{"compound": "BiS₄Se₂Y₃", "space_group": "No. 6", "method": "HSE06+D3(BJ)", "computed bandgap [eV]": 2.5}
{"compound": "MoIr intermetallic", "space_group": "No. 123", "method": "DFT (PBEsol)", "average volume per atom [Å³/atom]": 15, "measured": "MoIr (Pmma): volume = 14.64 Å³/atom (diffraction)"}
{"compound": "ZrRhPdAu intermetallic", "space_group": "No. 47", "system": "under uniaxial strain of -0.8% in the [010] direction", "method": "PET-MAD-S 1.6 (machine-learned potential)", "remark": "without LO-TO splitting", "top zone-centre optical mode [cm^-1]": 186}
{"compound": "sodium aluminum iodide Na₂AlI₃", "space_group": "No. 71", "method": "AM05", "average volume per atom [Å³/atom]": 35}
{"compound": "Kr", "space_group": "P63/mmc", "method": "rVV10", "average volume per atom [Å³/atom]": 42}
{"compound": "Se₂Si", "space_group": "No. 20", "method": "DFT (PBEsol)", "remark": "without LO-TO splitting", "top zone-centre optical mode [cm^-1]": 450, "measured": "Se2Si (bulk chain structure of edge-sharing tetrahedra, Ibam): highest zone-centre phonon = 515 cm⁻¹ (Raman)"}
{"compound": "In3AlN2P2", "space_group": "Cm", "method": "r2SCAN meta-GGA", "computed bandgap [eV]": 0.0}
{"compound": "Al₃As₂In₃N₃Sb", "space_group": "No. 8", "method": "optB88-vdW", "remark": "doubtful: it includes the strain energy of another functional's geometry", "enthalpy of mixing ΔH_mix from the Cm end members In₃Al₃As₅Sb and In₃Al₃N₅Sb [meV/atom]": 155.4}
{"compound": "indium gallium arsenide In₄GaAs₅", "space_group": "No. 44", "system": "under uniaxial strain of -2% in the [100] direction", "method": "HSE12s", "computed direct gap Eg,dir [eV]": 0.523, "measured": "In0.8Ga0.2As (alloy, zinc blende, F-43m): band gap = 0.51 eV (film, 300 K, photoluminescence)"}
{"compound": "Ag₂Al₂SSe₃", "space_group": "No. 5", "system": "under uniaxial strain of +3.6% in the [100] direction", "method": "r2SCAN meta-GGA", "first-shell S bond distance (max.) [Å]": 2.549, "average strain perpendicular to the loading direction [%]": -1.314}
{"compound": "Cu2ZnSnS2Te2", "space_group": "Fmm2", "method": "MACE-MPA-0 (machine-learned potential)", "modulus of rigidity (Hill average) [GPa]": 17.93, "E_Hill [GPa]": 48.02, "ω_max(Γ) of the simulation cell [cm^-1]": 271.2, "νH": 0.339, "longitudinal sound velocity vl (polycrystalline) [km s⁻¹]": 3.734, "S-wave velocity of the polycrystalline material [km s⁻¹]": 1.844}
{"compound": "aluminum gallium titanium oxide AlGa₃TiO₈", "space_group": "No. 8", "method": "DFT (PBEsol)", "average volume per atom [Å³/atom]": 11}